[DFT (LDA)] RhAuPb4 [I422], +2% biaxial strain in the (001) plane: N(E) within ~0.2 eV of EF = 0.511 states/eV per atom, strain energy = 7.520 meV atom⁻¹, ⟨σ∥⟩ (tension positive) = 2.616 GPa
[PBE+U] rhombohedral Mn3MgLi2O8 [R-3m, #166]: max. atomic spin moment ms = 3.150 μB; vs measured: Mn3MgLi2O8 (cation-ordered cubic spinel, P4332): ordered moment 3 μB (powder, for Mn, 1.8 K, SQUID magnetisation isotherm up to 7 T)
[PBEsol+U] rhombohedral TiHfPb2O6 [R3m, #160]: V/N = 13.1 A^3/atom
[DFT (PBEsol)] KAlSiO4 [P31c]: effective mass of electrons = 0.48 m_e
[DFT (PBEsol)] tetragonal GaIn2Cu3Se6 [P-4m2, #115], +1% equibiaxial strain in (001): cell parameter a = 4.084 Å, c = 16.85 Å, volumetric mass density = 5.695 g cm⁻³, mean nearest-neighbour (NN) spacing = 2.438 Å, minimum first-shell coordination distance d_min of Se = 2.390 Å, largest Se–ligand distance in the first coordination shell = 2.614 Å
[DFT (LDA)] ordered In0.5Ga0.5S, atomically thin sheet, lattice parameters set to InGaSe2 values (remark: doubtful): IP = 6.19 eV
[DFT (PBE)] monoclinic InSc4Y3N8 [Pm, #6]: formation enthalpy = -1.52 eV/atom
[rSCAN] KF [Fm-3m], at 7.5 GPa: calculated E_gap = 7.68 eV; vs measured: KF (rocksalt, Fm-3m) at ambient pressure: band gap 10.7 eV
[DFT (PBE)] cubic PtTiSi [F-43m, #216], -2.4% equibiaxial strain in (001), other strain components zero: calculated lowest direct band-gap energy E_dir = 1.670 eV
[PET-MAD-S 1.6+D3(BJ) (machine-learned potential)] cubic CsPbBr3 [Pm-3m], at 2 GPa: V/N = 38.0 A^3/atom; vs measured: CsPbBr3 (Pm-3m) at ambient pressure: volume 40.45 Å³/atom (diffraction)
[DFT (LDA)] cubic Fe2MnSi [Fm-3m, #225] (remark: not the ground state): N(E) within ~0.2 eV of EF = 1.013 states/eV per atom, mean Fermi velocity ⟨vF⟩ = 1.352 10⁵ m/s, spin polarization near the Fermi level = 95.17 %, max. atomic spin moment ms = 2.276 μB
[SevenNet-0 (machine-learned potential)] orthorhombic ordered Si0.5Ge0.5O2 [Cmmm, #65]: V/N = 8.9 A^3/atom
[DFT (r2SCAN)] orthorhombic indium vanadate [Cmmm, #65]: hole eff. mass (directional harmonic avg.) = 1.899 m_e
[SevenNet-l3i5 (machine-learned potential)] monoclinic NiPdGe2 [P21/m, #11], -1.5% equibiaxial strain in (001): strain energy = 1.321 meV atom⁻¹, ⟨σ∥⟩ (tension positive) = -0.965 GPa
[WC] Ga3AlN3Sb [Pmm2]: N(E) within ~0.2 eV of EF = 0.167 states/eV per atom
[SevenNet-0 (machine-learned potential)] cubic SnCa6O8 [Fm-3m, #225]: bulk elastic modulus = 97 GPa
[DFT (PBE)] orthorhombic AlSnCuAs2 [Pmmm, #47]: V/N = 23.6 A^3/atom
[PBE+SOC] orthorhombic HgSnSeTe [Pmm2, #25], +1.5% axial strain in the [010] direction: calculated E_gap = 0.00 eV
[PW91] cubic SnAuMgAg [F-43m, #216]: V/N = 20.1 A^3/atom
[vdW-DF-cx] spinel copper(II) gallate [Fd-3m, #227] (remark: not the ground state): magnetization M = 0.00 Bohr magnetons per atom
[EAM (force field)] tetragonal NiPtCo2Fe2 [P4mm, #99], +3.6% equibiaxial strain in (001), other strain components zero: strain energy = 35.69 meV atom⁻¹, ⟨σ∥⟩ (tension positive) = 12.49 GPa
[DFT (r2SCAN)] Ni2GeSi [Pmc21], -2.4% uniaxial strain along [100]: calculated E_gap = 0.00 eV
[DFT (PBE)] tetragonal Mn2Ga2Ca4O11 [P4/mmm, #123] (remark: not the ground state): magnetization M = 0.32 Bohr magnetons per atom
[DFT (PBE)] orthorhombic In2GaY2As [Amm2, #38]: N(E) within ~0.2 eV of EF = 0.367 states/eV per atom
[DFT (PBEsol)] monoclinic silica [Cc, #9], -1.5% axial strain in the [100] direction (remark: doubtful): V/N = 15.6 A^3/atom; vs measured: unstrained SiO2 (Cc): volume 14.74 Å³/atom (diffraction)
[MACE-MPA-0 (machine-learned potential)] trigonal Cd2MgS2Se [P3m1, #156], -1.6% equibiaxial strain in (11-20): strain energy = 3.028 meV atom⁻¹, ⟨σ∥⟩ (tension positive) = -1.138 GPa
[PBE+D3(BJ)] TiZrS4 [P3m1]: volumetric mass density = 3.633 g cm⁻³, mean nearest-neighbour (NN) spacing = 2.488 Å, cell parameter a = 3.513 Å, c = 11.43 Å, average Zr-site bond length (6 nearest neighbors) = 2.532 Å
[DFT (PBEsol)] NbTi2W3N6 [P3m1], at 5 GPa: V/N = 9.8 A^3/atom
[PET-MAD-S 1.6+D3(BJ) (machine-learned potential)] trigonal ordered SnS1.4Se0.6 [P3m1, #156], ordered P3m1 structure with 20% unlike-atom pairs: energy relative to the P3m1 ordering with 30% unlike pairs = -0.428 meV atom⁻¹
[DFT (LDA)] Pb2BiNbO6 [P4/mmm] (remark: doubtful: it includes the strain energy of another functional's geometry): formation enthalpy = -1.71 eV/atom
[DFT (LDA)] beta-silicon tetrabromide: hole eff. mass (directional harmonic avg.) = 2.882 m_e
[rSCAN] cubic zinc [I-43d, #220]: V/N = 15.3 A^3/atom; vs measured: Zn (P63/mmc): volume 15.21 Å³/atom (diffraction)